[a learned potential, at 300 K with vibrations, on a structure that the potential relaxed and DFT didn't] hexagonal NbGe₂ (P6₂22, No. 180): volume at 300 K with vibrations by a learned potential = 16.11 Å³ per atom
[a learned potential, at 300 K with vibrations, on a structure that the potential relaxed and DFT didn't] YPdSn (F-43m): volume at 300 K with vibrations by a learned potential = 23.73 Å³ per atom
[a learned potential, at 300 K with vibrations, on a structure that the potential relaxed and DFT didn't] Ca4Pd7Ge6 (Im-3m): volume at 300 K with vibrations by a learned potential = 18.23 Å³ per atom
[a learned potential, at 300 K with vibrations, on a structure that the potential relaxed and DFT didn't] hexagonal LuMnC₂ (P6₃/mmc, No. 194): volume at 300 K with vibrations by a learned potential = 11.65 Å³ per atom
[a learned potential, at 300 K with vibrations, on a structure that the potential relaxed and DFT didn't] trigonal Nd₃N₂Se (P3̄m1, No. 164): volume at 300 K with vibrations by a learned potential = 19.35 Å³ per atom
[a learned potential, at 300 K with vibrations, on a structure that the potential relaxed and DFT didn't] InMo3Te3 (P63/m): volume at 300 K with vibrations by a learned potential = 25.07 Å³ per atom
[a learned potential, at 300 K with vibrations, on a structure that the potential relaxed and DFT didn't] tetragonal LiNi₂FeO₄ (I4/mmm, No. 139): volume at 300 K with vibrations by a learned potential = 8.96 Å³ per atom
[a learned potential, at 300 K with vibrations, on a structure that the potential relaxed and DFT didn't] NaBa2LuSi2O8 (C2/c): volume at 300 K with vibrations by a learned potential = 14.58 Å³ per atom
[a learned potential, at 300 K with vibrations, on a structure that the potential relaxed and DFT didn't] BaPt4Ge12 (Im-3): volume at 300 K with vibrations by a learned potential = 19.27 Å³ per atom
[a learned potential, at 300 K with vibrations, on a structure that the potential relaxed and DFT didn't] hexagonal MgNi₃B₂ (P6₂22, No. 180): volume at 300 K with vibrations by a learned potential = 10.00 Å³ per atom
[a learned potential, at 300 K with vibrations, on a structure that the potential relaxed and DFT didn't] anti-Th3P4-type La₄Sb₃: volume at 300 K with vibrations by a learned potential = 31.96 Å³ per atom; vs observed: volume = 32.08 Å³/atom (diffraction)
[a learned potential, at 300 K with vibrations, on a structure that the potential relaxed and DFT didn't] rhombohedral SrNi₁₂B₆ (R3̄m, No. 166): volume at 300 K with vibrations by a learned potential = 10.30 Å³ per atom; vs observed: volume = 10.42 Å³/atom (diffraction)
[a learned potential, at 300 K with vibrations, on a structure that the potential relaxed and DFT didn't] rhombohedral Lu₂Ni₃Zn₁₄ (R3̄m, No. 166): volume at 300 K with vibrations by a learned potential = 15.01 Å³ per atom
[a learned potential, at 300 K with vibrations, on a structure that the potential relaxed and DFT didn't] monoclinic Nd₃Y(BO₃)₄ (Pm, No. 6): volume at 300 K with vibrations by a learned potential = 11.40 Å³ per atom
[a learned potential, at 300 K with vibrations, on a structure that the potential relaxed and DFT didn't] orthorhombic SrCu₅P₃ (Cmcm, No. 63): volume at 300 K with vibrations by a learned potential = 15.34 Å³ per atom
[a learned potential, at 300 K with vibrations, on a structure that the potential relaxed and DFT didn't] NaTmHg4Tl2 (Amm2): volume at 300 K with vibrations by a learned potential = 23.78 Å³ per atom
[a learned potential, at 300 K with vibrations, on a structure that the potential relaxed and DFT didn't] orthorhombic MgMnB₄ (Pbam, No. 55): volume at 300 K with vibrations by a learned potential = 8.80 Å³ per atom
[a learned potential, at 300 K with vibrations, on a structure that the potential relaxed and DFT didn't] tetragonal Tm₂AgGe₂ (P4/mbm, No. 127): volume at 300 K with vibrations by a learned potential = 20.75 Å³ per atom
[a learned potential, at 300 K with vibrations, on a structure that the potential relaxed and DFT didn't] Li4WO5 (P-1): volume at 300 K with vibrations by a learned potential = 9.01 Å³ per atom
[a learned potential, at 300 K with vibrations, on a structure that the potential relaxed and DFT didn't] orthorhombic TbTeBr (Pnma, No. 62): volume at 300 K with vibrations by a learned potential = 26.95 Å³ per atom
[a learned potential, at 300 K with vibrations, on a structure that the potential relaxed and DFT didn't] SmDyCuCoO6 (R3): volume at 300 K with vibrations by a learned potential = 10.75 Å³ per atom
[a learned potential, at 300 K with vibrations, on a structure that the potential relaxed and DFT didn't] tetragonal NaHoIn₆ (P4/mmm, No. 123): volume at 300 K with vibrations by a learned potential = 24.51 Å³ per atom
[a learned potential, at 300 K with vibrations, on a structure that the potential relaxed and DFT didn't] orthorhombic BeB₂C₂ (Pmc2₁, No. 26): volume at 300 K with vibrations by a learned potential = 7.98 Å³ per atom
[a learned potential, at 300 K with vibrations, on a structure that the potential relaxed and DFT didn't] tetragonal W₅GaSi₂ (I4/mcm, No. 140): volume at 300 K with vibrations by a learned potential = 14.65 Å³ per atom
[a learned potential, at 300 K with vibrations, on a structure that the potential relaxed and DFT didn't] hexagonal LuCd₂ (P6/mmm, No. 191): volume at 300 K with vibrations by a learned potential = 23.09 Å³ per atom
[a learned potential, at 300 K with vibrations, on a structure that the potential relaxed and DFT didn't] hexagonal Sr₃Mg₃CuCd₂ (P6̄2m, No. 189): volume at 300 K with vibrations by a learned potential = 29.34 Å³ per atom
[a learned potential, at 300 K with vibrations, on a structure that the potential relaxed and DFT didn't] cubic Ba₄SrRh₆Sb₆ (Im3̄m, No. 229): volume at 300 K with vibrations by a learned potential = 24.83 Å³ per atom
[a learned potential, at 300 K with vibrations, on a structure that the potential relaxed and DFT didn't] cubic BaPd₄Sb₁₂ (Im3̄, No. 204): volume at 300 K with vibrations by a learned potential = 25.37 Å³ per atom
[a learned potential, at 300 K with vibrations, on a structure that the potential relaxed and DFT didn't] cubic RbZr₂P₃O₁₂ (P2₁3, No. 198): volume at 300 K with vibrations by a learned potential = 14.78 Å³ per atom
[a learned potential, at 300 K with vibrations, on a structure that the potential relaxed and DFT didn't] tetragonal CaLaTc₄Si₄ (P4/mmm, No. 123): volume at 300 K with vibrations by a learned potential = 17.75 Å³ per atom
[a learned potential, at 300 K with vibrations, on a structure that the potential relaxed and DFT didn't] Lu3Pd3Sb2As (P-62m): volume at 300 K with vibrations by a learned potential = 20.20 Å³ per atom
[a learned potential, at 300 K with vibrations, on a structure that the potential relaxed and DFT didn't] orthorhombic MoFe₂B (Cmcm, No. 63): volume at 300 K with vibrations by a learned potential = 10.61 Å³ per atom